Q: What does GGA-PBE give for cubic Lu3 S4 Sc1 [Pm-3m, cubic]?
A: The formation energy per atom is -1.84 eV/atom.

Q: What does MACE-MPA-0 (machine-learned potential) give for monoclinic Co2 Pt5 Ru1 Si8 [Cm, monoclinic]?
A: The mean atomic volume is 14.3 A^3/atom.

Task: estimate the GGA-PBEsol result for rhombohedral Ge5 N8 Si1 [R-3m, rhombohedral] (+2% biaxial strain in the (10-10) plane, other dimensions held).
Answer: energy relative to the unstrained structure 13.98 meV per atom and average in-plane normal stress (+ tensile, − compressive) 11.35 GPa

Q: What does GGA-PBEsol give for orthorhombic O6 Pb2 Sc1 Ta1 [Pmm2, orthorhombic]?
A: The unit-cell parameter a is 4.032 Å, the lattice parameter b is 5.769 Å, the unit-cell edge length c is 5.844 Å, the calculated density is 8.996 g/cm^3 and the mean nearest-neighbour distance is 2.081 Å.

In the lab, AgSbS2 (phase not stated) shows a formation enthalpy of -103 kJ/mol (298 K, EMF).
Task: estimate the GGA-PBEsol result for AgSbS2 [R-3].
Answer: formation energy per atom -0.18 eV/atom

Task: estimate the HSE06@PBE result for tetragonal Hf1 O4 Zr1 [P-4m2, tetragonal] (+1% biaxial strain in the (001) plane).
Answer: calculated E_g (direct) 6.201 eV

Q: What does GGA-PBEsol give for rhombohedral As1 Ga2 N1 [R3m, rhombohedral]?
A: The calculated density is 5.697 g/cm^3, the mean nearest-neighbour distance is 2.112 Å, the unit-cell parameter a is 3.586 Å, the unit-cell edge length c is 35.86 Å and the mean distance d_avg of the 4 nearest atoms from the N site is 2.088 Å.

Q: What does PET-OMat-S (machine-learned potential) give for monoclinic B3 Co1 Ni2 [C2/m, monoclinic]?
A: The mean atomic volume is 7.9 A^3/atom.

Task: estimate the GGA-PBE result for TiMo2SnS8 [C2/m] (+2.25% uniaxial strain along [100], other dimensions held).
Answer: calculated energy band gap 0.00 eV

Q: What does GGA-PBE give for Ti2GaAl [Cmmm]?
A: The electronic DOS in a window of about ±0.2 eV centered on the Fermi energy is 0.824 states/eV per atom, the mean magnitude of the group velocity on the Fermi surface is 3.292 10⁵ m/s, the Voigt–Reuss–Hill shear modulus is 67.38 GPa, the VRH Young's modulus is 169.0 GPa, the ν_VRH is 0.254 and the longitudinal wave speed c_L in a polycrystal is 6.402 km/s.

As measured, PbTiO3 (P4mm) at ambient pressure has a volume of 12.62 Å³/atom (298 K, diffraction).
Q: What does GGA-PBEsol give for cubic lead(II) titanate (at 10 GPa)?
A: The mean atomic volume is 11.5 A^3/atom.

Q: What does GGA-PBE give for NbW2Mo3C6 [P3m1]?
A: The formation energy per atom is -0.20 eV/atom.

Q: What does GGA-PBE give for monoclinic Ba1 O8 P2 Sn1 [C2/m, monoclinic] (-4.5% uniaxial strain along [010])?
A: The lowest optical-branch frequency at the BZ center (negative for an imaginary mode) is -49.85 cm-1, the mean high-frequency relative permittivity is 2.908 and the long-wavelength refractive index n_∞ averaged over polarisation directions is 1.705.

Q: What does r²SCAN give for a sheet of CoO2 (+3.2% uniaxial strain in its plane, at right angles to a shortest lattice vector) (remark: doubtful: the cells may be in different spin or electronic states, so their differences needn't come from the stated change)?
A: The maximum site-projected spin moment is 0.953 μ_B.

Q: What does GGA-PBEsol give for NaGaTe2 [I4/mcm]?
A: The bulk modulus is 26 GPa.

Q: What does vdW-DF-cx give for orthorhombic As1 Nb2 P1 [Imm2, orthorhombic] (remark: doubtful: it includes the strain energy of another functional's geometry)?
A: The formation energy per atom is -0.87 eV/atom.

Q: What does GGA-PBE give for orthorhombic Si2 Ti1 Zr1 [Pmmm, orthorhombic] (at 6 GPa)?
A: The mean atomic volume is 15.6 A^3/atom.

Task: estimate the GGA-PBE result for orthorhombic Fe1 Ge2 La1 Pd1 [F222, orthorhombic].
Answer: electronic DOS in a window of about ±0.4 eV centered on the Fermi energy 0.738 states/eV per atom and maximum site-projected spin moment 2.163 μ_B

Task: estimate the GGA-PBE result for LuTiSO6 [P312].
Answer: calculated density 5.863 g/cm^3, mean nearest-neighbour distance 1.849 Å, unit-cell parameter a 4.949 Å, unit-cell edge length c 4.685 Å and mean distance d_avg of the 6 nearest atoms from the Lu site 2.248 Å

Task: estimate the GGA-PBEsol result for rhombohedral In1 N4 Sc1 Y2 [R3m, rhombohedral].
Answer: bulk modulus 181 GPa

Q: What does GGA-PBEsol give for monoclinic Si4 Ti3 W1 [Pm, monoclinic] (-0.5% uniaxial strain along [100])?
A: The unit-cell parameter a is 4.898 Å, the lattice parameter b is 3.662 Å, the unit-cell edge length c is 6.348 Å, the calculated density is 6.415 g/cm^3, the mean nearest-neighbour distance is 2.452 Å and the minimum distance from Si to its nearest neighbors is 2.384 Å.

Q: What does SevenNet-l3i5 (machine-learned potential) give for monoclinic Al2 Lu1 O6 Y1 [P2_1/c, monoclinic] (remark: without LO-TO splitting)?
A: The highest-frequency Γ mode without LO–TO splitting is 819 cm-1.

Q: What does GGA-PBEsol give for YNbN2S [P-6m2] (+1% uniaxial strain along [0001])?
A: The unit-cell parameter a is 3.632 Å, the unit-cell edge length c is 12.78 Å, the calculated density is 5.503 g/cm^3, the mean nearest-neighbour distance is 2.188 Å, the minimum distance from S to its nearest neighbors is 2.785 Å and the largest S–ligand distance in the first coordination shell is 2.903 Å.

Task: estimate the PET-OMAD-S+D3(BJ) (machine-learned potential) result for trigonal Ag1 Ga2 Li1 O4 [P3m1, trigonal] (+2.4% uniaxial strain along [0001]).
Answer: mean atomic volume 11.8 A^3/atom